Computed values

- Nb3Sc in P2/m, -3% [100] uniaxial strain: PET-OMat-S (machine-learned potential) V/N 19 Å³ per atom
- GeSe in P63/mmc: LDA V/N 21 Å³ per atom; vs experiment: GeSe (Pnma): volume 22.57 Å³/atom (diffraction)
- O6Pb2ScTa in Pmm2: MACE-MPA-0+D3(BJ) (machine-learned potential) V/N 14 Å³ per atom
- Si5C4Ge in Imm2, -2.25% biaxial strain in the (001) plane: PBEsol V/N 12 Å³ per atom
- AgCuTi2 in P4mm, -0.75% (001) biaxial strain: PET-OMat-S (machine-learned potential) V/N 16 Å³ per atom
- F2H2InLi in R3m: PBEsol V/N 11 Å³ per atom
- Fe7Ni3Pt4 in Pm: EAM (force field) V/N 12 Å³ per atom
- SSb2Te2 in Cm, at 4.5 GPa: rev-vdW-DF2 V/N 27 Å³ per atom
- WMoN2 in P-6m2: BLYP V/N 11 Å³ per atom
- Al2GaInO6 in Cm, +0.5% [100] uniaxial strain: PBE V/N 12 Å³ per atom
- O8PbSn3 in Cmmm: PBE V/N 13 Å³ per atom
- Mo3Ag in P2/m, +3% uniaxial strain along [100]: LDA V/N 15 Å³ per atom